{"formula": "β-brass (CuZn)", "sg": "Pm-3m", "xc": "PBE", "bulk modulus [GPa]": 114, "measured": "bulk modulus 116.2 GPa (298 K, adiabatic)"}
{"formula": "AlCuPt", "sg": "P3m1", "xc": "r2SCAN", "bulk modulus [GPa]": 165}
{"formula": "TaSiC₂", "sg": "P4̄m2", "xc": "PBEsol", "bulk modulus [GPa]": 205}
{"formula": "zinc-blende ZnS", "sg": "F-43m", "case": "+2% biaxial strain in the (001) plane", "xc": "PBEsol", "bulk modulus [GPa]": 75, "measured": "unstrained ZnS (cubic, F-43m): bulk modulus 78 GPa (polycrystal, 293 K, isotropic average from single-crystal data)"}
{"formula": "zircon lutetium orthovanadate", "xc": "PBEsol", "bulk modulus [GPa]": 147, "measured": "bulk modulus 147 GPa (powder, high-pressure X-ray diffraction in methanol-ethanol)"}
{"formula": "CuLaSb₂", "sg": "P4/nmm", "xc": "PBEsol", "bulk modulus [GPa]": 74}
{"formula": "zinc-blende ZnSe", "sg": "F4̄3m", "case": "biaxial ε_∥ = -1%, (001) plane", "xc": "PBEsol", "bulk modulus [GPa]": 68, "measured": "unstrained ZnSe (F-43m): bulk modulus 61.8 GPa"}
{"formula": "PbSnTe₂", "sg": "P4/mmm", "xc": "PET-OMAD-S (machine-learned potential)", "bulk modulus [GPa]": 43}
{"formula": "Li2O", "sg": "Fm-3m", "case": "at 10 GPa", "xc": "LDA", "bulk modulus [GPa]": 132, "measured": "Li2O (Fm-3m) at ambient pressure: bulk modulus 82 GPa (300 K, from elastic constants by inelastic neutron scattering)"}
{"formula": "PtCu", "sg": "P6̄m2", "xc": "PET-OMAD-S (machine-learned potential)", "bulk modulus [GPa]": 203}
{"formula": "Ga2AlN3", "sg": "P3m1", "xc": "PBEsol", "bulk modulus [GPa]": 193}
{"formula": "B₂NP", "sg": "P3m1", "xc": "PBEsol", "bulk modulus [GPa]": 224}
{"formula": "half-Heusler magnesium silver antimonide", "case": "P = 6 GPa", "xc": "PBEsol", "bulk modulus [GPa]": 95}
{"formula": "MoVTaC₂", "sg": "R3m", "xc": "PBEsol", "bulk modulus [GPa]": 286}
{"formula": "rock-salt hafnium nitride", "sg": "Fm3̄m", "xc": "PBEsol", "bulk modulus [GPa]": 294, "measured": "bulk modulus 260 GPa"}
{"formula": "AlTaWTi", "sg": "F4̄3m", "xc": "PET-OMAD-S (machine-learned potential)", "bulk modulus [GPa]": 167}